DFT results

Compound, Symmetry, Functional, Remark, Result, measured
HoNa3Br6, "R3, no. 146", HSE06, 4f levels left out, calculated Eg^dir 5.86 eV, -
Mn2CaAsN, "Cmcm, no. 63", r²SCAN, -, number of 2p electrons per nitrogen atom in filled states 4.6; occupied N 2p band center relative to the valence band maximum -3.31 eV, -
Al3ZnSr3, "C2/m, no. 12", r²SCAN, -, Sr-4d N(EF) per eV per Sr atom 0.46; Zn-3d N(EF) per eV per Zn atom 0.008; Al-3p N(EF) per eV per Al atom 0.55, -
CoAs, Pnma, r²SCAN, -, number of 3d electrons per cobalt atom in filled states 8.0; occupied Co 3d band centre relative to EF -2.17 eV; number of 4s electrons per arsenic atom in filled states 1.7; occupied As 4s band centre relative to EF -12.16 eV; number of 4p electrons per arsenic atom in filled states 3.6; occupied As 4p band centre relative to EF -4.80 eV, -
Gd2SrO4, "Fd-3m, no. 227", r²SCAN, -, effective mass of electrons 0.48 mₑ, -
PtCuAl3, P21/m, r²SCAN, -, hyperbolic window width 0.00 eV; average interband ε₂ between 800 and 2500 nm 34, -
PtCoF6, "P-31c, no. 163", r2SCAN+U, -, mean atomic volume 12.0 Å³/atom, PtCoF6 (R-3): volume 12.46 Å³/atom (diffraction)
La12AlSi5, Immm, r²SCAN, -, Re(ε) at 633 nm -2.5; imaginary part of the dielectric constant at a wavelength of 633 nm 21, -
V2S3, "P2_1/m, no. 11", HSE06, -, calculated Eg^dir 1.24 eV, -
Cs2BrF, "P4/nmm, no. 129", r2SCAN+rVV10, -, mean Bader charge on cesium atoms 0.86 e; mean Bader charge on bromine atoms -0.84 e; mean Bader charge on fluorine atoms -0.88 e, -
SrVB2O6, "P-1, no. 2", r2SCAN+U, -, electron effective mass along the b axis 1.8 mₑ; electron mass in a direction 24° away from the perpendicular to the b–c plane 19 mₑ, -
C15H15BF4N2, "P2_1, no. 4", r2SCAN+rVV10, -, number of 2p electrons per carbon atom in filled states 2.8; occupied C 2p band center relative to the valence band maximum -4.89 eV; number of 1s electrons per hydrogen atom in filled states 0.6; occupied H 1s band center relative to the valence band maximum -5.52 eV; number of 2p electrons per boron atom in filled states 0.8; occupied B 2p band center relative to the valence band maximum -6.36 eV, -
MgCa3S4, "P4/mmm, no. 123", r2SCAN shifted to the HSE06 gap, -, long-wavelength limit of the optical refractive index n∞ 2.16; electronic dielectric constant 4.66; RI at 589 nm 2.24; long-wavelength Δn 0.000; 589 nm birefringence 0.001; Abbe value 20, -
K2Pu3O8(TeO3)2, P-1, r2SCAN+U, -, number of 3p electrons per potassium atom in filled states 6.0; occupied K 3p band center relative to the valence band maximum -11.81 eV; number of 6d electrons per plutonium atom in filled states 1.6; occupied Pu 6d band center relative to the valence band maximum -3.77 eV; number of 5f electrons per plutonium atom in filled states 4.8; occupied Pu 5f band center relative to the valence band maximum -2.13 eV, -
Sc2MgGaC, P4/mmm, r²SCAN, -, unscreened plasma frequency 4.03 eV; square root of the mean-square Fermi velocity 4.49 ×10⁵ m/s; interconnect figure of merit ρλ 14.5 ×10⁻¹⁶ Ω m²; lowest plasma frequency ωp 4.00 eV; largest intraband plasma frequency 4.05 eV; electrical resistivity times electron mean free path (ρ·λ) for transport along the best axis 14.3 ×10⁻¹⁶ Ω m², -
FeZr6Br14, Cmce, r2SCAN+rVV10, -, hole effective mass along the c axis 2.6 mₑ; mh* along b 3.9 mₑ; hole effective mass along a 4.7 mₑ, -
TaSbO4, Pna21, r²SCAN, -, Sb quadrupolar coupling magnitude 448 MHz; highest NQR transition frequency for Sb 133 MHz, -
CuCa2F8, "C2/m, no. 12", r²SCAN, -, electron effective mass along the b axis 10 mₑ; electron mass 31° off the ab-plane normal 13 mₑ, -
GaMnSr2O5, "Fmmm, no. 69", r2SCAN+U, -, single-crystal elastic constant C11 218 GPa; single-crystal elastic constant C12 61.8 GPa; single-crystal elastic constant C13 86.6 GPa; single-crystal elastic constant C22 188 GPa; single-crystal elastic constant C23 96.8 GPa; single-crystal elastic constant C33 195 GPa, -
Zn12Au2Ag5, "C2/m, no. 12", r²SCAN, -, mean Ag Bader volume 18.3 Å^3; mean Au Bader volume 21.3 Å^3; mean Zn Bader volume 13.7 Å^3, -
C8H7KS2, "P2_1/c, no. 14", r2SCAN+rVV10, -, "in-plane effective electron mass m*e,∥ 5.3 mₑ; density-of-states mass of conduction electrons 6.6 mₑ; effective density of states in the conduction band at 300 K 4.2e+20 cm⁻³; ΔE to next CB 0.00 eV; hole effective mass mh* 22 mₑ; hole effective mass parallel to the layers 17 mₑ", -
VO2, "C2/c, no. 15", r2SCAN+U, -, ΔHf -2.40 eV per atom, V2O4 (P21/c): formation enthalpy -342 kcal/mol (298 K)
InSc3O, "Imma, no. 74", r²SCAN, -, interband imaginary permittivity ε″ at 0.5 eV 45; interband imaginary permittivity ε″ at 0.75 eV 33; interband imaginary permittivity ε″ at 1 eV 26; interband imaginary permittivity ε″ at 1.25 eV 22; interband imaginary permittivity ε″ at 1.5 eV 20; interband imaginary permittivity ε″ at 2 eV 15, -
BaPdAuSn2, P4/nmm, r²SCAN, -, lightness (L*) 83; a* -2; colour coordinate b* 17; CIELAB chroma C* 17, -